Computed values

compound & space group & system & functional & remark & result & lab value \\
\hline
Tl₂Hg₃Te₄ & No. 15 & - & HSE06+D3 & - & a 12.397 Å; b lattice parameter 7.401 Å; cell length c 13.398 Å; ∠(a, c) 117.32 deg & - \\
Nb2SnC MAX phase & P63/mmc & - & revPBE+D3 & - & orientation-averaged shear modulus G 96.3 GPa; polycrystalline elastic modulus E 246 GPa; isotropic Poisson's ratio 0.278; elastic stiffness coefficient c11 288 GPa; elastic stiffness coefficient c12 108 GPa; elastic stiffness coefficient c13 144 GPa & Young's modulus = 216 GPa \\
CdSiP2 & I-42d & - & HSEsol & - & top Γ-point phonon frequency ν_max with the long-range dipole-dipole (LO-TO) correction 522 cm^-1 & - \\
AgVO₂(IO₃)₂ & No. 56 & - & revPBE & it relaxed far from the starting structure & E_f -0.69 eV per atom & - \\
alpha-Sm & No. 166 & - & revPBE & - & mean atomic volume 35.1 Å³ per atom & volume = 33.12 Å³/atom (diffraction) \\
stibnite-type Bi₂S₃ & - & - & r²SCANh & - & E_f -0.41 eV per atom & formation enthalpy = -143.1 kJ/mol (bismuthinite) \\
BaMnO₃ & No. 186 & - & optB86b-vdW & - & Mn spin moment 2.17 μ_B & BaMnO3 (P63/mmc): ordered moment = 1.31 μB (for Mn, 1.7 K, neutron powder diffraction) \\
chalcopyrite CuInSe₂ & No. 122 & - & r²SCANh & - & TD 237 K & Debye temperature = 222 K (calorimetric, low-temperature heat capacity) \\
alpha-GeS & - & r2SCAN+rVV10 optimized structure & AFQMC & - & atomisation energy per atom 3.78 eV per atom & cohesive energy = 715 kJ/mol, or 3.71 eV per atom (heats of formation) \\
EuB6 & Pm-3m & - & AM05 & - & Eu spin moment 6.62 μ_B & - \\
Co₂Al₅ & No. 194 & - & r²SCAN+D4 & - & P-wave velocity 7.78 km s⁻¹; transverse elastic wave velocity 4.66 km s⁻¹; TD 646 K & Debye temperature = 601 K (single crystal, calorimetric, relaxation calorimetry) \\
chalcopyrite CuGaSe₂ & - & - & RPBE & - & E_f -0.44 eV per atom & formation enthalpy = -316.6 kJ/mol \\
Tl₃TaS₄ & No. 217 & r2SCAN+rVV10 optimized structure & PBE0 & - & theoretical Eg (direct) 3.94 eV & band gap = 2.6 eV \\
spinel Ge₃N₄ & - & at the r2SCAN geometry & QSGW with the vertex & - & theoretical Eg (direct) 4.15 eV & - \\
zircon-type BiVO₄ & - & - & r²SCAN+rVV10, corrected for spin-orbit coupling & - & E_f -2.06 eV per atom & - \\
Ba2CuTeO6 & C2/m & on the r2SCAN structure & PBEsol with its own U and V & - & Cu spin moment 0.70 μ_B & - \\
monoclinic GeP & - & - & MS2 & - & theoretical Eg 1.43 eV & band gap = 0.9 eV \\
corundum-type Mg₄Ta₂O₉ & - & - & RPBE & the highest polar mode's & zone-center transverse-optic mode frequency ωTO 719 cm^-1 & - \\
Na₃MoO₄Cl & No. 129 & - & vdW-DF2 & - & a 7.573 Å; cell length c 5.384 Å & a = 7.494, c = 5.341 Å (296 K, diffraction) \\
M'-YTaO₄ & - & - & revPBE+D3 & - & E_f -3.22 eV per atom & formation enthalpy = -2067 kJ/mol (M' monoclinic, powder, 298 K, oxide melt solution calorimetry with literature oxide enthalpies) \\
GGG (Gd₃Ga₅O₁₂) & - & - & DFT (r2SCAN) & - & a 12.386 Å & a = 12.376 Å (garnet, high-purity stoichiometric) \\
ceria (CeO₂) & - & - & SCAN & - & theoretical Eg (direct) 2.31 eV & smallest direct gap = 3.27 eV (cubic fluorite, powder, UV-vis absorption) \\
RbTiO(PO4) & Pna21 & - & revPBE+D3 & - & orientation-averaged shear modulus G 49.6 GPa; polycrystalline elastic modulus E 124 GPa; isotropic Poisson's ratio 0.246; elastic stiffness coefficient c11 150 GPa; elastic stiffness coefficient c12 39.7 GPa; elastic stiffness coefficient c13 44.2 GPa & - \\
La₄FeSb₂Se₁₀ & No. 57 & - & DFT (PBE) & - & Fe spin moment 3.05 μ_B & - \\
geikielite (MgTiO₃) & - & - & BLYP & - & B0 152 GPa & bulk modulus = 161 GPa (single crystal, high-pressure single-crystal X-ray diffraction) \\
delafossite CoPdO₂ & - & - & PBE+D3 & - & mean atomic volume 10.3 Å³ per atom & - \\
Cr₂N & No. 162 & - & PBE+D3 & in its own antiferromagnetic order & magnetization M 0.00 μB per atom & - \\
Ba₂InSbSe₅ & No. 36 & - & r²SCAN0 & - & E_f -1.47 eV per atom & - \\
NaBa4Sb3O12 & Im-3m & - & r²SCANh & of the electrons alone, at long wavelengths & refractive index 1.95; refractive index anisotropy (Δn) 0.000 & - \\
CoBr₂ & No. 164 & structure optimized with r2SCAN+rVV10+U & PBEsol with its own U and V & - & theoretical Eg 3.02 eV & CoBr2 (P-3m1): band gap = 3.0 eV (film, 1 layer, scanning tunnelling spectroscopy) \\
AlO(OH) & Pmn21 & - & vdW-DF2 & - & a 2.883 Å; b lattice parameter 4.379 Å; cell length c 4.874 Å & a = 2.83 Å (single crystal, 295 K, single-crystal X-ray diffraction, on the paper's own axes) \\
TiBe₁₂ & No. 139 & - & r²SCAN+D3 & - & a 7.257 Å; cell length c 4.114 Å & a = 7.35, c = 4.19 Å (D2b, alternative cell to larger D2a cell) \\